Computed values

HSE06+D3 gives Sn2TeI2 (R-3m) a computed smallest direct gap of 1.13 eV, a mass density of 5.80 g/cc and a formation energy ΔEcp relative to the most competing phases of 21 meV atom⁻¹. HSE06 gives tetragonal TiSnO3 a computed smallest direct gap of 3.31 eV. HSE06 gives Rb2HfI6 (I4/m) a computed smallest direct gap of 3.20 eV. HSE06 gives YCu2ScTe4 (P2/m) a computed smallest direct gap of 0.77 eV, a mass density of 5.66 g/cc and a formation energy ΔEcp relative to the most competing phases of 23 meV atom⁻¹. HSE06 predicts that PbAl2I8 (P2/c) has a computed smallest direct gap of 3.75 eV. HSE06 predicts that ordered CsBr0.5Cl2.5 (R-3m) has a computed smallest direct gap of 4.02 eV and a mass density of 3.12 g/cc. Experimentally, Li2Nd2Ti3O10 (I4/mmm) has a band gap of 3.65 eV (powder). HSE06 gives Li2Nd2Ti3O10 (P21/c) (remark: 4f levels left out) a computed smallest direct gap of 3.96 eV. In the lab, SnS2 (P-3m1) shows a smallest direct gap of 2.88 eV (optical measurement). HSE06 gives tin(IV) sulfide (Fd-3m) a computed smallest direct gap of 2.17 eV. r2SCAN+rVV10 gives Zr2Te4O11Cl2 (P-1) a computed smallest direct gap of 3.54 eV. HSE06+D3 gives AgHgNO3 (P-6m2) a computed smallest direct gap of 2.96 eV, a mass density of 6.76 g/cc and a formation energy ΔEcp relative to the most competing phases of 134 meV atom⁻¹. r2SCANh predicts that AgMoO2(AsO4) (Pca21) has a computed smallest direct gap of 2.75 eV and a mass density of 4.99 g/cc. HSE06 gives YGeSbO6 (P312) a computed smallest direct gap of 5.86 eV, a mass density of 5.79 g/cc and a formation energy ΔEcp relative to the most competing phases of -23 meV atom⁻¹. vdW-DF-cx gives CsHI2Cl2 (C2/m) a computed smallest direct gap of 1.74 eV. Experimentally, LiMgN (alloy, Fm-3m) has a band gap of 3.3 eV. HSE06 predicts that orthorhombic lithium magnesium nitride has a computed smallest direct gap of 3.48 eV. HSE06 predicts that α-Bi2O2(SeO3) (Aem2) has a computed smallest direct gap of 4.42 eV, a computed electronic band gap Eg with SOC included of 3.78 eV, a mass density of 7.24 g/cc and a formation energy ΔEcp relative to the most competing phases of -48 meV atom⁻¹. HSE06 gives LiGaGe2N4 (I-4) a computed smallest direct gap of 3.85 eV. r2SCAN+rVV10 predicts that Pb2Cu2Te3 (Pnma) has a computed smallest direct gap of 1.00 eV. In experiments on LiF (NaCl structure, Fm-3m), the band gap is 13.6 eV. HSE06 gives wurtzite lithium fluoride (P63mc) a computed smallest direct gap of 10.02 eV. r2SCAN+rVV10 predicts that RbTl2BS3 (P21/m) has a computed smallest direct gap of 1.83 eV. In the lab, CdS (F-43m) shows a band gap of 2.4 eV (zincblende, 300 K, direct) and a density of 4.834 g/cm³ (hawleyite, cubic, 298 K). HSE06+D3 gives zinc-blende CdS (F-43m) a computed smallest direct gap of 2.20 eV, a mass density of 4.90 g/cc and a formation energy ΔEcp relative to the most competing phases of -378 meV atom⁻¹. HSE06 predicts that Zr2O3(CNO)2 (P-1) has a computed smallest direct gap of 4.87 eV. HSE06 predicts that In2AlF9 (P321) has a computed smallest direct gap of 7.12 eV. r2SCAN+rVV10 predicts that NaTa2O4N (Cmmm) has a computed smallest direct gap of 2.95 eV. HSE06 gives KTaWN4 (I-4) a computed smallest direct gap of 2.82 eV, a mass density of 5.20 g/cc and a formation energy ΔEcp relative to the most competing phases of 35 meV atom⁻¹.